- half-Heusler ScNiSb: r²SCAN+rVV10 calculated density 6.74 g/cc, formation energy with respect to competing phases -239 meV atom⁻¹, cohesion energy 4.97 eV/atom
- Ni₂Mo₃O₈ [P6₃mc, hexagonal]: r²SCAN+U volume per atom 10.9 Å3/atom
- Zr₆Ta₃Mo₂C₉ [I4/mmm, tetragonal], NSP calculation: DFT (r2SCAN) volume per atom 12.7 Å3/atom
- BeTa2O6 [P42/mnm]: hybrid DFT (HSE06) calculated direct band gap 4.13 eV
- LiBiF₄ [I4₁/a, tetragonal]: DFT (r2SCAN) fraction of bismuth s states at the valence band edge 26 %
- beta-NaFeO₂: DFT (r2SCAN) total magnetic moment per atom 0.00 Bohr magnetons per atom; vs experiment: NaFeO2 (R-3m): saturation moment per atom 1.25 μB (in a saturating field, pulsed-field magnetization to 25 T)
- LaPdBi [P6₃mc, hexagonal]: r²SCAN+rVV10 calculated density 9.68 g/cc, formation energy with respect to competing phases 43 meV atom⁻¹, cohesion energy 4.79 eV/atom, DOS at the Fermi level 0.07 per eV per atom
- LuCuOTe [P4/nmm, tetragonal]: r²SCAN+rVV10 formation energy -1.98 eV/atom
- half-Heusler ZrNiSn [F-43m]: DFT (r2SCAN) calculated density 7.81 g/cc, formation energy with respect to competing phases -204 meV atom⁻¹, cohesion energy 5.29 eV/atom; vs experiment: density 7.81 g/cm³ (MgAgAs type, X-ray density, X-ray powder diffraction)
- Cs₂AgBiBr₆ [Cmcm, orthorhombic]: HSEsol total magnetic moment per atom 0.00 Bohr magnetons per atom
- Ba3SbI3 [Pm-3m]: DD-r²SCANH with spin-orbit coupling calculated band-gap energy 1.76 eV
- NaAlSi [P4/nmm, tetragonal]: r²SCANh formation energy -0.15 eV/atom
- Ag₂PtI₆ [P3̄1m, trigonal]: hybrid DFT (HSE06) calculated band-gap energy 1.32 eV
- CsTlLu₂Se₄ [P2/m, monoclinic]: HSEsol total magnetic moment per atom 0.00 Bohr magnetons per atom
- ScCrN2 [C2/m]: r²SCAN+rVV10 formation energy -1.58 eV/atom
- CsCrVF₅ [Imma, orthorhombic]: r²SCAN+U volume per atom 16.4 Å3/atom